Calculated properties

compound & symmetry & system & experiment & functional & remark & result \\
\hline
manganese aluminum fluoride (MnAlF$_{5}$) & #63 & Cu$_{Mn}$ defect, 1 in 6 & - & r2SCANh & - & theoretical largest E$_{g}$ near the Fermi energy 3.492 eV; theoretical HOMO-LUMO energy gap ΔE$_{HL}$ 1.492 eV; net spin magnetic moment per cell 26 μB; maximum local spin moment 4.393 μB \\
Ba5Nb4O15 & P-3m1 & Ag substituting for Nb (6-fold site), 1 in 4 & undoped Ba5Nb4O15 (P-3m1): band gap = 3.59 eV (powder, UV-vis diffuse reflectance) & DD-r2SCANH & - & theoretical largest E$_{g}$ near the Fermi energy 3.208 eV; theoretical HOMO-LUMO energy gap ΔE$_{HL}$ 2.135 eV \\
copper(I) tetrathiophosphate (Cu$_{3}$PS$_{4}$) & #31 & - & - & hybrid DFT (HSE06) & - & theoretical largest E$_{g}$ near the Fermi energy 2.280 eV; theoretical HOMO-LUMO energy gap ΔE$_{HL}$ 2.280 eV \\
beryllium zinc selenide (BeZnSe$_{2}$) & #8 & Se$_{i}^{0}$ defect, 32-atom cell & - & hybrid DFT (HSE06) & - & theoretical largest E$_{g}$ near the Fermi energy 3.017 eV; theoretical HOMO-LUMO energy gap ΔE$_{HL}$ 3.017 eV \\
CsCdCl$_{2}$Br & #123 & S$_{Cl}$ defect, 1 in 12 & - & HISS & doubtful & theoretical largest E$_{g}$ near the Fermi energy 2.681 eV \\
strontium calcium tin oxide (SrCaSn$_{2}$O$_{6}$) & #31 & - & - & hybrid DFT (HSE06) & - & theoretical largest E$_{g}$ near the Fermi energy 3.829 eV; theoretical HOMO-LUMO energy gap ΔE$_{HL}$ 3.829 eV \\
tetragonal spinel GeCu$_{2}$O$_{4}$ & - & - & ordered moment = 0.89 μB (for Cu, 2 K, neutron powder diffraction) & PBE0 & - & theoretical largest E$_{g}$ near the Fermi energy 3.969 eV; theoretical HOMO-LUMO energy gap ΔE$_{HL}$ 3.969 eV; maximum local spin moment 0.764 μB \\
Al$_{5}$As$_{2}$Sb$_{3}$ & #8 & Ge$_{Sb}$ defect (site 2 of 2), 1 in 9 & - & hybrid DFT (HSE06) & - & theoretical largest E$_{g}$ near the Fermi energy 1.071 eV; theoretical HOMO-LUMO energy gap ΔE$_{HL}$ 0.000 eV \\